DFT results

We ran r2SCAN on the rubidium lithium sulfide RbLiS (P4/nmm, No. 129) and found that its computed band gap is 3.41 eV.

When MoSi2As4 (P63/mmc, No. 194) is calculated with r2SCAN+rVV10, the computed band gap is 0.64 eV.

When NaSr3Ti2V2N8 (P4mm, No. 99) is calculated with r2SCAN, the computed band gap is 0.05 eV.

When the nickel gallium oxide NiGaO3 (R3, No. 146) is calculated with r2SCAN+U, the computed band gap is 0.53 eV.

When hexagonal monocalcium aluminate is calculated with r2SCAN, the computed band gap is 4.97 eV.

We ran r2SCAN on the cobalt indium nitride Co6InN3 (Cm, No. 8) and found that its computed band gap is 0.00 eV.

When the nickel gallium zirconium nitride NiGa2ZrN4 (Cm, No. 8) is calculated with r2SCAN, the computed band gap is 0.00 eV.

When the nickel indium gallium oxide NiIn2GaO6 (P-6m2, No. 187) is calculated with r2SCAN, the computed band gap is 0.20 eV.

When the calcium silver oxide Ca4AgO5 (I4/m, No. 87) is calculated with r2SCAN, the computed band gap is 0.00 eV.

When the thallium actinium telluride TlAcTe2 (Fm-3m, No. 225) is calculated with HSE06 with spin-orbit coupling, the computed band gap is 0.97 eV.

We ran r2SCAN+rVV10 on TcCCl7 (C2/m, No. 12) and found that its computed band gap is 1.62 eV.

When Sr2Sb2Te3 (C2/c, No. 15) is calculated with rev-vdW-DF2, the computed band gap is 0.00 eV.

We ran HSE06 on (CO2)3(Cl2) (R-3c, No. 167) and found that its computed band gap is 4.35 eV.

When LiTl2CuSiTe4 (Ima2) is calculated with HSE06 with spin-orbit coupling, the computed band gap is 0.65 eV.

We ran r2SCAN+U+rVV10 on Mn3Si4O12 (P-1, No. 2) and found that its computed band gap is 1.59 eV.

When Li4Ni2Fe3CrO10 (P-1, No. 2) is calculated with r2SCAN+U, the computed band gap is 1.80 eV.

When the iron niobium oxide Fe2Nb4O13 (C2/m, No. 12) is calculated with HSE06, the computed band gap is 3.87 eV.

When ZrCoSi (P4/nmm) is calculated with r2SCAN, the computed band gap is 0.00 eV.

When GeIrO4 (P21/c) is calculated with r2SCAN (remark: without spin-orbit coupling), the computed band gap is 0.09 eV.

When GaMo3O6 (C2/m) is calculated with r2SCAN, the computed band gap is 0.00 eV.

We ran HSE06 on the Ag-Au-Zn-Ga compound AgAu4Zn4Ga (P4/m, No. 83) and found that its computed band gap is 0.00 eV.

We ran HSE06 on ThOTe (thorium oxytelluride) (P4/nmm, No. 129) and found that its computed band gap is 0.89 eV. When it is measured, the optical gap is 1.45 eV (at an unstated temperature, by optical absorption, on a single crystal).

We ran r2SCANh on FeO (ferrous oxide) (P42/mmc, No. 131) and found that its computed band gap is 0.83 eV.

When In3Al5As8 (Pm) is calculated with HSE06, the computed band gap is 1.79 eV.